First-principles data

Q: What does DFT-r2SCAN give for Ba2AgBi (Fm-3m, No. 225)?
A: The calculated Eg is 0.31 eV.

Q: What does GW (G0W0@r2SCAN) give for B2P2O7F2 (C2)?
A: The calculated Eg is 11.46 eV.

Task: estimate the G0W0@HSE06 with spin-orbit coupling result for Tl6Ti2O7 (C2/m) (start: HSE06).
Answer: calculated Eg 2.49 eV

Task: estimate the DFT-r2SCAN result for Na2In2Sb7As (P2_1/m, No. 11).
Answer: calculated Eg 0.57 eV

Q: What does an optimally tuned hybrid with spin-orbit coupling give for Bi2O2Se (I4/mmm)?
A: The calculated Eg is 0.82 eV.

Q: What does r2SCANh give for LiVO3 (R3c)?
A: The calculated Eg is 3.60 eV.
In experiments on LiVO3 (C2/c), the band gap is 3.1 eV (powder, 295 K, diffuse reflectance).

Task: estimate the DFT-HSE06 result for Hg3Zn4Se7 (P6_3, No. 173).
Answer: calculated Eg 1.19 eV

Task: estimate the DFT-r2SCAN result for PtGa (P2_13, No. 198).
Answer: calculated Eg 0.00 eV
In experiments on PtGa (P213), the band gap is 0 eV (B20, a metal, no gap).